Simulation summary

At the PBEsol level, Cu3LaNi2 in Cmmm, #65 shows a density of 8.512 g/cm³, a mean distance to the nearest neighbour of 2.519 Å, a lattice constant a of 5.074 Å, a lattice constant b of 8.714 Å, a lattice constant c of 3.944 Å and a mean distance from Ni to its 6 nearest neighbours of 2.470 Å. At the r2SCAN level, the (111) surface of Cs2GeI6 in Fm-3m (6.5 Å film) shows an ionization potential of 5.75 eV. According to PBE, the (010) surface of NbIrGe in Pnma (7.8 Å film) has a mean distance to the nearest neighbour of 2.520 Å, a distance between the film's outermost nuclei of 6.835 Å and a shortest distance between two atoms of 2.434 Å. According to PBE, a slab cut parallel to the (101) plane of titanium dihydride (film thickness ~8 Å) has a lattice constant a of 3.202 Å, a lattice constant b of 5.282 Å and a height between the outermost atoms of 6.707 Å. At the PBEsol level, cadmium(II) fluoride in I4/mmm, #139 (biaxially strained by -1.2% in the (001) plane) shows a lattice constant a of 3.761 Å. According to MACE-MPA-0 (machine-learned potential), V_O^{0} (next to 1 Cd and 3 Zn) in CdO3Zn2 in P6_3mc, #186 (36-atom host supercell, chemical potentials taken from the elemental phases) has a defect formation energy of 3.80 eV. According to r2SCAN, Al8As3In2P5Sb2 in Cm, #8 has a volume of 23.8 Å³ per atom. According to SevenNet-0 (machine-learned potential), TiIn3O6 in R3 has a bulk modulus of 131 GPa. According to PET-MAD-S 1.6 (machine-learned potential), SrAlSn in P63/mmc has a volume of 29.0 Å³ per atom. According to PBE+D3(BJ), the (010) surface of GeSi2N4 in P21/m (7.4 Å film) (remark: doubtful: it includes the strain energy of another functional's geometry) has a surface energy of 2.80 J/m². In the lab, Bi (R-3m) shows a volume of 35.38 Å³/atom (diffraction). At the PET-MAD-S 1.6 (machine-learned potential) level, rhombohedral bismuth in R-3m, #166 shows a volume of 36.8 Å³ per atom. At the PBEsol level, Al2GaInSe2Te2 in C2, #5 shows an energy of formation of -0.32 eV per atom. At the rev-vdW-DF2 level, S2SnZn in R3m, #160 (remark: doubtful) shows a mean electron mass of 0.47 electron masses. In the lab, FeB (Pnma) shows a work function of 3.6 eV. According to PBEsol, a (001)-oriented beta-iron monoboride surface in Pnma, #62 (4.0 Å thick) has a work function of 4.87 eV. At the PBEsol level, a (100)-oriented GeMoSi3Ti surface in C2, #5 (4.1 Å thick) shows a surface energy of 1.80 J/m². According to optB86b-vdW, a (100)-oriented AgAl5 surface in C2/m, #12 (14.0 Å thick) has a work function of 4.16 eV.